DFT results

When hexagonal HfWN2 (P-6m2) is calculated with GGA-PBE, the calculated band gap E_g is 0.0 eV. When trigonal Sn2GeSeTe2 (P-3m1) (-1.5% equibiaxial strain in (10-10)) is calculated with HSE, the calculated band gap E_g is 0.0 eV. When cubic AsCu3 (Pm-3m) is calculated with GGA-PBEsol (remark: doubtful), the D(E_F) is 0.273 states/eV per atom and the average v_F is 9.465 10⁵ m/s. We ran r²SCAN on hexagonal WS (P-6m2) and found that its calculated density is 12.43 g/cm3, its average nearest-neighbour interatomic distance is 2.477 Å, its a is 3.142 Å, its c is 3.374 Å and its average W-site bond length (6 nearest neighbors) is 2.477 Å. We ran revTPSS on HfTi2GeO8 (Pmm2) (remark: doubtful: it includes the strain energy of another functional's geometry) and found that its formation energy from the elements is -2.8 eV atom⁻¹. When trigonal Cd2SeTe (P3m1) is calculated with LDA, the formation energy from the elements is -0.4 eV atom⁻¹. When trigonal Li2HfF6 (P-31m) is calculated with GGA-PBE, the calculated lowest direct band-gap energy E_dir is 7.667 eV. We ran WC on Ti (Im-3m) (remark: doubtful: it includes the strain energy of another functional's geometry) and found that its total energy relative to the hexagonal close-packed (A3) phase is 103.8 meV atom⁻¹. When trigonal InAl5P6 (P3m1) is calculated with GW (G0W0@PBE), the calculated lowest direct band-gap energy E_dir is 2.562 eV. When Co0.75Se (alloy) is measured, the formation enthalpy is -0.323 eV/atom (298.15 K, recalculated from high-temperature measurements). When cubic Co3Se4 is calculated with GGA-PBE, the formation energy from the elements is -0.3 eV atom⁻¹. When tetragonal TlGaO2 (P4mm) is calculated with rev-vdW-DF2 (remark: doubtful), the harmonic mean of the directional hole effective masses is 1.184 m_e. We ran r2SCAN+D3(BJ) on rhombohedral Ge2O3H2 (R-3) ([11-20], [1-100] shear strain component = +1.5%) and found that its average nearest-neighbour interatomic distance is 1.611 Å, its smallest first-neighbour distance of germanium is 1.492 Å and its maximum first-shell Ge–neighbour separation r_max is 1.509 Å. When tetragonal MgCd4S5 (I-4) is calculated with GGA-PBEsol, the volume per atom is 24 Å3/atom. We ran Stillinger-Weber (force field) on tetragonal Zn2SSe (P-4m2) (+0.75% equibiaxial strain in (110)) and found that its E_strain is 0.911 meV atom⁻¹ and its mean in-plane normal stress in the tension-positive convention is 0.904 GPa. When orthorhombic PtNiCu2Al4 (Pmm2) ([001], [010] shear strain component = +6.75%) is calculated with BLYP, the calculated band gap E_g is 0.0 eV. We ran GGA-PBE on rhombohedral NiAgCu4Al2 (R3m) (-1.6% [11-20] uniaxial strain) and found that its density of states within about 0.2 eV of the Fermi energy is 0.314 states/eV per atom, its E_strain is 0.227 meV atom⁻¹ and its applied uniaxial stress (σ > 0 for tension) is -0.271 GPa. When CuZn3O4 (C2/m) (-1.5% biaxial strain in the (001) plane, other dimensions held) is calculated with HSE, the max. atomic spin moment m_s is 0.734 μB. When BaPbZr2O6 (Pmm2) is calculated with vdW-DF (remark: doubtful), the average electron effective mass is 0.68 m_e. When hexagonal SrTiO3 (P63/mmc) (+1.2% equibiaxial strain in (0001)) is calculated with GGA-PBE, the harmonic mean of the directional hole effective masses is 1.454 m_e. We ran GGA-PBE on double perovskite Ba2LiOsO6 (+1.5% equibiaxial strain in (111)) and found that its calculated band gap E_g is 0.0 eV. When an atomically thin sheet of GePH6F is calculated with TPSS, the calculated lowest direct band-gap energy E_dir is 4.618 eV. When monoclinic Sn6SiC5 (Cm) (at 2 gigapascals) is calculated with GGA-PBEsol, the density of states within about 0.4 eV of the Fermi energy is 0.279 states/eV per atom. When Se (P3121) is measured, the volume is 26.10 Å³/atom (diffraction). When trigonal Se (P3121) is calculated with PET-OMat-S+D3(BJ) (machine-learned potential), the volume per atom is 25 Å3/atom. As measured, MoTe2 (P63/mmc) has a smallest direct gap of 1.06 eV (roughly, as the A exciton's energy, at an unstated temperature, by spectroscopic ellipsometry, on exfoliated multilayer flakes). When 2H-MoTe2 (P63/mmc) (+1.5% biaxial strain in the (0001) plane, other dimensions held) is calculated with HSE06@PBE, the calculated lowest direct band-gap energy E_dir is 1.366 eV.